formula & symmetry & system & method & result & expt. \\
\hline
B2 YAg & - & - & WC & DOS near E_F (about ±0.2 eV) 0.646 states/eV per atom; mean magnitude of the group velocity on the Fermi surface 5.479 10⁵ m/s & - \\
scandium copper silicide ScCu₂Si₂ & I4/mmm, tetragonal & - & WC & DOS near E_F (about ±0.2 eV) 0.228 states/eV per atom & - \\
niobium carbide NbC & Cmcm, orthorhombic & using the NbB cell parameters & r2SCAN meta-GGA & DOS near E_F (about ±0.2 eV) 0.538 states/eV per atom; mean magnitude of the group velocity on the Fermi surface 5.897 10⁵ m/s; direction-averaged Drude plasma frequency 7.054 eV; ρ_0λ averaged over transport directions 6.704 10⁻¹⁶ Ω m² & - \\
calcium copper oxide CaCuO₂ & P4/mmm, tetragonal & under 5 GPa & r2SCAN meta-GGA & DOS near E_F (about ±0.2 eV) 0.169 states/eV per atom; mean magnitude of the group velocity on the Fermi surface 6.881 10⁵ m/s; direction-averaged Drude plasma frequency 4.445 eV; in-plane Drude plasma frequency 5.425 eV; ω_p ∥ c 0.633 eV; ρ_0λ averaged over transport directions 17.95 10⁻¹⁶ Ω m² & - \\
RuAgCu2 & P4/mmm & - & DFT (PBE) & DOS near E_F (about ±0.2 eV) 0.601 states/eV per atom & - \\
HfPd2Al & Fm-3m & on the lattice of HfCu2Al & DFT-LDA & DOS near E_F (about ±0.2 eV) 0.553 states/eV per atom; mean magnitude of the group velocity on the Fermi surface 4.588 10⁵ m/s & - \\
strontium tin germanide SrSnGe & P6̄m2, hexagonal & using the SrAlGe cell parameters & DFT (PBE) & DOS near E_F (about ±0.2 eV) 0.566 states/eV per atom; mean magnitude of the group velocity on the Fermi surface 6.528 10⁵ m/s & - \\
VNb & Pm-3m & on the lattice of VMn & DFT (PBE) & DOS near E_F (about ±0.2 eV) 1.273 states/eV per atom & - \\
CsCl-type CuPd & - & - & DFT (PBE) & DOS near E_F (about ±0.2 eV) 0.664 states/eV per atom; mean magnitude of the group velocity on the Fermi surface 3.813 10⁵ m/s; G_H 45.44 GPa; E_Hill 124.1 GPa; C11 174.1 GPa; C12 143.7 GPa & - \\
hcp Hf & P63/mmc & - & DFT (PBEsol) & DOS near E_F (about ±0.2 eV) 0.791 states/eV per atom; mean magnitude of the group velocity on the Fermi surface 3.567 10⁵ m/s; G_H 55.93 GPa; E_Hill 144.3 GPa; C11 189.0 GPa; C12 76.70 GPa & shear modulus = 55.8 GPa (hcp), Young's modulus = 140 GPa (hcp, 293 K), C11 = 188.1 GPa (hexagonal, single crystal, 298 K), C12 = 77 GPa (hexagonal, single crystal, 298 K) \\
vanadium molybdenum nitride VMoN₂ & Imm2, orthorhombic & - & DFT (PBEsol) & DOS near E_F (about ±0.2 eV) 0.464 states/eV per atom; mean magnitude of the group velocity on the Fermi surface 4.105 10⁵ m/s; G_H 245.2 GPa; E_Hill 603.0 GPa; direction-averaged Drude plasma frequency 4.991 eV; ρ_0λ averaged over transport directions 8.734 10⁻¹⁶ Ω m² & - \\
antifluorite Mg2Sn & Fm-3m & +2% biaxial strain in the (001) plane & DFT (PBEsol) & DOS near E_F (about ±0.2 eV) 0.096 states/eV per atom; energy difference ΔE with respect to the unstrained lattice 4.918 meV per atom; mean biaxial stress (tension positive) 1.495 GPa & - \\
4H-Ag & P63/mmc & started as P63/mmc & SCC-DFTB (tight binding) & DOS near E_F (about ±0.2 eV) 0.346 states/eV per atom; mean magnitude of the group velocity on the Fermi surface 11.29 10⁵ m/s; energy relative to fcc -2.65 meV per atom & - \\
BAlNP & Pmm2 & - & optB88-vdW & DOS near E_F (about ±0.2 eV) 0.180 states/eV per atom; mean magnitude of the group velocity on the Fermi surface 7.913 10⁵ m/s & - \\
Ti2InC & P63/mmc & at 10 GPa & PBE+SOC & DOS near E_F (about ±0.2 eV) 0.298 states/eV per atom & - \\
CaLi & Pm-3m & - & DFT (PBE) & DOS near E_F (about ±0.2 eV) 0.912 states/eV per atom; mean magnitude of the group velocity on the Fermi surface 5.467 10⁵ m/s; G_H 8.77 GPa; E_Hill 22.39 GPa; C11 23.91 GPa; C12 13.18 GPa & - \\
TiHfCN & P4/mmm, tetragonal & - & DFT (PBEsol) & DOS near E_F (about ±0.2 eV) 0.283 states/eV per atom; mean magnitude of the group velocity on the Fermi surface 6.897 10⁵ m/s; G_H 202.5 GPa; E_Hill 488.3 GPa; C11 558.9 GPa; C12 188.4 GPa & - \\
vanadium zirconium carbide VZrC₂ & P6̄m2, hexagonal & - & r2SCAN meta-GGA & DOS near E_F (about ±0.2 eV) 0.354 states/eV per atom; mean magnitude of the group velocity on the Fermi surface 4.151 10⁵ m/s; G_H 74.53 GPa; E_Hill 199.0 GPa; C11 260.9 GPa; C12 215.4 GPa & - \\
NiSi2 & Fm-3m & - & DFT (PBEsol) & DOS near E_F (about ±0.2 eV) 0.293 states/eV per atom; mean magnitude of the group velocity on the Fermi surface 6.607 10⁵ m/s; direction-averaged Drude plasma frequency 5.545 eV; ρ_0λ averaged over transport directions 12.84 10⁻¹⁶ Ω m² & plasma energy = 4.6 eV (Drude fit to optical constants) \\
antiperovskite Sc₃AlC & Pm3̄m, cubic & - & MS2 & DOS near E_F (about ±0.2 eV) 0.135 states/eV per atom & - \\
intermetallic AuPd₂In & P3̄m1, trigonal & using the AuAg₂In cell parameters & DFT (PBEsol) & DOS near E_F (about ±0.2 eV) 0.519 states/eV per atom; mean magnitude of the group velocity on the Fermi surface 5.704 10⁵ m/s; G_H 23.31 GPa; E_Hill 64.03 GPa; C11 111.1 GPa; C12 73.43 GPa & - \\
L12 Pt₃Sn & - & under 8 GPa & DFT (PBE) & DOS near E_F (about ±0.2 eV) 0.294 states/eV per atom; mean magnitude of the group velocity on the Fermi surface 3.089 10⁵ m/s & - \\
cubic TiC & - & sheared by +3.38% between the [110] and [001] axes & DFT (PBEsol) & DOS near E_F (about ±0.2 eV) 0.151 states/eV per atom; mean magnitude of the group velocity on the Fermi surface 5.379 10⁵ m/s; direction-averaged Drude plasma frequency 3.676 eV; ρ_0λ averaged over transport directions 22.63 10⁻¹⁶ Ω m²; energy difference ΔE with respect to the unstrained lattice 5.936 meV per atom; shear stress σ_s 5.755 GPa & - \\
TiMoC & I-4m2 & - & r2SCAN meta-GGA & DOS near E_F (about ±0.2 eV) 0.519 states/eV per atom; G_H 98.69 GPa; E_Hill 255.0 GPa; C11 444.5 GPa; C12 116.4 GPa; C13 128.4 GPa & - \\
rocksalt TiN & - & uniaxial strain ε = -2.4% along [110] & r2SCAN meta-GGA & DOS near E_F (about ±0.2 eV) 0.402 states/eV per atom; mean magnitude of the group velocity on the Fermi surface 7.292 10⁵ m/s; direction-averaged Drude plasma frequency 7.934 eV; ρ_0λ averaged over transport directions 5.969 10⁻¹⁶ Ω m²; energy difference ΔE with respect to the unstrained lattice 8.289 meV per atom; stress along the uniaxial loading direction (positive for tension) -11.99 GPa & unstrained TiN (Fm-3m): plasma energy = 7 eV \\
BeSTe₄ & I4̄, tetragonal & - & DFT (PBE) & DOS near E_F (about ±0.2 eV) 0.202 states/eV per atom & - \\
cadmium zinc antimonide CdZn₂Sb₂ & P3̄m1, trigonal & - & r2SCAN meta-GGA & DOS near E_F (about ±0.2 eV) 0.230 states/eV per atom & - \\
hexagonal close-packed Y & - & - & DFT (PBEsol) & DOS near E_F (about ±0.2 eV) 1.942 states/eV per atom; G_H 27.16 GPa; E_Hill 67.17 GPa; C11 77.02 GPa; C12 24.37 GPa; C13 23.71 GPa & shear modulus = 25 GPa (polycrystal, 298 K), Young's modulus = 63.5 GPa (hcp, 298 K), C11 = 77.9 GPa, C12 = 29.2 GPa (α, single crystal), C13 = 21 GPa \\
alpha-Pt₂Si & - & under 6 GPa & r2SCAN meta-GGA & DOS near E_F (about ±0.2 eV) 0.236 states/eV per atom; mean magnitude of the group velocity on the Fermi surface 11.07 10⁵ m/s; direction-averaged Drude plasma frequency 7.453 eV; in-plane Drude plasma frequency 6.224 eV; ω_p ∥ c 9.442 eV; ρ_0λ averaged over transport directions 10.77 10⁻¹⁶ Ω m² & - \\
MoWC2 & P-6m2 & - & DFT (PBEsol) & DOS near E_F (about ±0.2 eV) 0.170 states/eV per atom & - \\
B2 AuZn & Pm-3m & - & DFT (PBE) & DOS near E_F (about ±0.2 eV) 0.227 states/eV per atom & - \\
half-Heusler MgPtSb & F-43m & - & revTPSS & DOS near E_F (about ±0.2 eV) 0.405 states/eV per atom; mean magnitude of the group velocity on the Fermi surface 8.272 10⁵ m/s & - \\